{"formula": "wolframite-type MnMoO4", "sg": "P2/c", "xc": "r²SCAN", "shear modulus [GPa]": 49, "E [GPa]": 131}
{"formula": "CoSc2ZrO6", "sg": "P-1", "xc": "r²SCAN+U", "net magnetic moment μ [Bohr magnetons per atom]": 0.0}
{"formula": "Co₃F₁₂Fe", "sg": "P-1, #2", "xc": "r²SCAN+U", "net magnetization after relaxing the spin orientations [T]": 0.01, "energy of the FM state above the lowest magnetic order (collinear or noncollinear) [meV per magnetic atom]": 128}
{"formula": "ordered FeSn₀.₅Ge₀.₅", "sg": "P2₁, #4", "xc": "r²SCAN", "E_form [eV/atom]": 0.2}
{"formula": "Au2MoO6", "sg": "P42/mnm", "xc": "HSE", "calculated energy gap [eV]": 1.3}
{"formula": "LaO₆RuTi", "sg": "P312, #149", "xc": "r²SCAN", "density [g/cc]": 5.34, "energy above the convex hull of competing phases [meV/atom]": -11, "cohesive energy of the solid [eV/atom]": 6.19}
{"formula": "ZnGeAs₂ (zinc germanium arsenide)", "sg": "F-43m, #216", "xc": "r²SCAN+rVV10", "net magnetic moment μ [Bohr magnetons per atom]": 0.0}
{"formula": "HNO₅Si₃", "sg": "Cm, #8", "xc": "HSE", "calculated energy gap [eV]": 6.5}
{"formula": "antiperovskite Mn₃NPt", "case": "(310)-oriented surface", "xc": "r²SCAN", "E_surf [J/m^2]": 1.6}
{"formula": "InTeZn", "sg": "P-4m2, #115", "xc": "r²SCAN+rVV10", "volume per atom [A^3/atom]": 28}
{"formula": "GeI₂ (germanium diiodide)", "sg": "Fd-3m, #227", "xc": "r²SCAN, under hydrostatic pressure", "hydrostatic bulk modulus [GPa]": 16}
{"formula": "chalcopyrite GeSb₂Zn", "xc": "r²SCAN", "relative energy of the α-NaFeO₂-type phase [meV/atom]": 219}
{"formula": "CoLuNiTl", "sg": "Pmma, #51", "xc": "a learned potential, on a structure that the potential relaxed and DFT didn't", "V_MLIP (MLIP-relaxed geometry, not DFT-relaxed) [A^3/atom]": 17.16, "MLIP formation energy (MLIP-relaxed structure, no DFT relaxation) [eV/atom]": -0.238, "ML-potential decomposition energy (negative if stable, structure relaxed by the potential and not by DFT) [meV/atom]": 90}
{"formula": "CoPtGa2O6", "sg": "Pna21", "xc": "r²SCAN+U", "calculated energy gap [eV]": 1.9}
{"formula": "Mg₃N₂Se₂V", "sg": "Pca2₁, #29", "xc": "PET-MAD, harmonic, on a structure that the potential relaxed and DFT didn't", "frequency of the softest zone-centre optic mode with a machine-learning interatomic potential (negative when imaginary) [cm-1]": 32, "ML-potential frequency of the top Gamma-point phonon excluding the LO shift [cm-1]": 881, "MLIP-predicted frequency of the softest cell-doubling mode (negative for an unstable mode) [cm-1]": 17, "MLIP minimum phonon frequency ω_min (negative if imaginary, otherwise 0) [cm-1]": 0, "maximum phonon frequency (machine-learning potential) [cm-1]": 881, "mean phonon frequency ⟨ω⟩ (MLIP) [cm-1]": 286}
{"formula": "GaS₅SnTa", "sg": "P4/nmm, #129", "xc": "r²SCAN+rVV10", "volume per atom [A^3/atom]": 25}
{"formula": "HMnPd₄", "sg": "P4/mmm, #123", "xc": "r²SCAN", "density [g/cc]": 10.35, "energy above the convex hull of competing phases [meV/atom]": 11, "cohesive energy of the solid [eV/atom]": 3.94, "electronic DOS g(E_F) [per eV per atom]": 0.47}
{"formula": "ordered In₀.₅Ga₁.₅O₃", "sg": "Cm, #8", "xc": "HSE", "calculated energy gap [eV]": 3.4, "expt.": "In0.5Ga1.5O3 (alloy): band gap = 4.55 eV (PLD film)"}
{"formula": "Be3In2O4", "sg": "P-421m", "xc": "r²SCAN", "volume per atom [A^3/atom]": 12}
{"formula": "BaGeMn", "sg": "P4/nmm, #129", "xc": "r²SCAN", "volume per atom [A^3/atom]": 27, "expt.": "volume = 26.93 Å³/atom (diffraction)"}
{"formula": "B-vanadium pentoxide", "xc": "r²SCAN+U", "E_form [eV/atom]": -2.2, "expt.": "V2O5 (Pmmn): formation enthalpy = -1551.3 kJ/mol (298 K)"}
{"formula": "(NO2)Zr4(NO3)(PO4)(SO4)F11", "sg": "P1", "xc": "HSEsol", "net magnetic moment μ [Bohr magnetons per atom]": 0.0}
{"formula": "NiTeO₃ (nickel tellurite)", "sg": "R-3, #148", "xc": "r²SCAN+rVV10", "compression modulus [GPa]": 43}
{"formula": "BaFeTe3", "sg": "P-1", "xc": "r²SCAN", "density [g/cc]": 5.30, "energy above the convex hull of competing phases [meV/atom]": 103, "cohesive energy of the solid [eV/atom]": 3.51}